Computed values

PBEsol gives GaAl2N2As [I-4m2] a density of 4.440 g/cm³, a mean distance to the nearest neighbour of 2.030 Å, a lattice constant a of 3.394 Å, a lattice constant c of 14.71 Å and a mean distance from the N site to its 4 nearest neighbours of 1.978 Å.

PBEsol gives the titanium indium germanide Ti<sub>2</sub>InGe [P6<sub>3</sub>/mmc] a density of 6.240 g/cm³, a mean distance to the nearest neighbour of 2.601 Å, a lattice constant a of 3.456 Å, a lattice constant c of 14.57 Å and a mean distance from the Ge site to its 6 nearest neighbours of 2.490 Å.

rev-vdW-DF2 gives boron nitride [P6<sub>3</sub>/mmc] a density of 3.788 g/cm³, a mean distance to the nearest neighbour of 1.759 Å, a lattice constant a of 2.498 Å, a lattice constant c of 4.025 Å and a shortest distance from B to another atom of 1.759 Å. In experiments on BN (zincblende, F-43m), the density is 3.45 g/cm³ (experimental, not X-ray).

PBEsol predicts that rock-salt magnesium selenide [Fm-3m] ([110] axis strained uniaxially by -1.5%) has a density of 4.274 g/cm³, a mean distance to the nearest neighbour of 2.710 Å, a shortest distance from Se to its first shell of neighbours of 2.710 Å, a longest distance from Se to its first shell of neighbours of 2.733 Å and a mean transverse strain of 0.340 %. Measurements on unstrained MgSe (rock salt, Fm-3m) find a density of 4.21 g/cm³.

PBEsol gives 9R elemental lithium a density of 0.571 g/cm³, a mean distance to the nearest neighbour of 3.048 Å, a lattice constant a of 3.064 Å, a lattice constant c of 22.34 Å and a shortest distance from Li to another atom of 3.048 Å. When it is measured, a = 3.101, c = 22.765 Å (9-layer polytype, polycrystal, 20 K, neutron powder diffraction by Berliner et al.). When Li (Im-3m) is measured, the density is 0.534 g/cm³ (specific gravity).

PBEsol gives the titanium tantalum nitride TiTaN<sub>2</sub> [P-3m1] a density of 10.53 g/cm³, a mean distance to the nearest neighbour of 2.160 Å, a lattice constant a of 2.904 Å, a lattice constant c of 5.549 Å and a mean distance from the Ti site to its 6 nearest neighbours of 2.144 Å.

PBEsol predicts that perovskite potassium vanadium trifluoride [Pm-3m] (remark: not the ground state) has a density of 3.520 g/cm³, a mean distance to the nearest neighbour of 2.225 Å, a lattice constant a of 4.109 Å and a mean distance from the V site to its 6 nearest neighbours of 2.054 Å. Experiment gives KVF3 (Pm-3m) a = 4.1 Å.

PBEsol predicts that CdBi2O6 [P-31m] has a density of 8.168 g/cm³, a mean distance to the nearest neighbour of 2.149 Å, a lattice constant a of 5.558 Å, a lattice constant c of 4.759 Å and a mean distance from the Bi site to its 6 nearest neighbours of 2.126 Å.